Calculated properties

rock-salt burnt lime, at 8 gigapascals by r²SCAN -> mean atomic volume 13.1 Å³ per atom [measured: CaO (Fm-3m) at ambient pressure: volume 13.97 Å³/atom (293 K, diffraction)]
Y2InGaSe6 (P-3m1) by optB88-vdW -> mean atomic volume 29.9 Å³ per atom
CoAl₂ intermetallic (I4/mmm) by PET-OMat-S (machine-learned potential) -> E_f -0.41 eV atom⁻¹
Si₃CO₈ (C2), +1.5% (001) biaxial strain, out-of-plane dimension fixed by PBE+D3 -> hole effective mass mh* harmonically averaged over directions 2.164 m_0